Computed values

At the r2SCAN0 level, Ba7Ca8SnO16 (Pm) shows a density of 4.90 g/cm³ and an energy relative to competing phases of 115 meV per atom.
At the PBEsol level, Pt2PbSb (#59) shows a bulk modulus K of 124 GPa.
At the r²SCAN level, a (130)-oriented HgSnSCl2 surface (#63) shows an ionization potential (IP) of 6.4 eV.
At the r²SCAN level, La3O3(O2)2 (C2/m) shows a surface area fraction of the dominant form on the equilibrium crystal shape of 89 % and an elongation of the equilibrium crystal habit of 1.39.
At the r2SCAN+U level, V5O12 (#14) shows a shear modulus of 34 GPa and a Young's modulus (Y) of 83 GPa.
At the r²SCAN level, Li3V(SO4)3 (P-1) shows a ΔH_f of -1.9 eV atom⁻¹.
According to r2SCANh, BN (#216) has a calculated lowest direct bandgap of 10.50 eV, a density of 3.53 g/cm³ and an energy relative to competing phases of 51 meV per atom. In experiments on it, the density is 3.48 g/cm³ (cubic, zincblende, theoretical density). In experiments on BN (hexagonal (layered), P63/mmc), the smallest direct gap is 6.42 eV (film, 300 K, photocurrent excitation spectroscopy).
At the B3LYP level, Bi5AlTiSi5O21 (#1) (spin-unpolarized) shows a V/N of 14 Å^3/atom.
According to r²SCAN, W2Ni2Pd3 (#71) has a total magnetic moment per atom of 0.0 Bohr magnetons per atom.
According to r²SCAN, a (114)-oriented Ac3Cu4Ge4 surface (#71) has a surface formation energy of 1.0 J/m^2.
At the r2SCAN+rVV10 level, In2(CN2)3 (#167) shows a density of 3.80 g/cm³, an energy relative to competing phases of 1 meV per atom and an E_coh of 5.27 eV atom⁻¹.
At the r²SCAN level, Li4CaO (#129) shows a density of 1.26 g/cm³, an energy relative to competing phases of 40 meV per atom, an E_coh of 2.90 eV atom⁻¹ and a N(E_F) of 0.32 per eV per atom.
According to r²SCAN, a (0001)-oriented Li3Ti3V5Co8Si8 surface (#160) (spin-unpolarized) has a surface formation energy of 2.0 J/m^2.
According to r²SCAN, Ti3W3Be4Si2 (Amm2) has a density of 8.60 g/cm³, an energy relative to competing phases of 127 meV per atom, an E_coh of 5.58 eV atom⁻¹ and a N(E_F) of 0.39 per eV per atom.
According to G₀W₀@r2SCAN (with r2SCAN's spin-orbit coupling added), NaBiS2 (R-3m) has a calculated direct QP gap (G₀W₀+SOC) of 1.82 eV and a calculated G0W0+SOC direct–fundamental gap difference of 0.10 eV.
At the r²SCAN level, Na5YSb4Te10 (#88) shows a bulk modulus K of 33 GPa.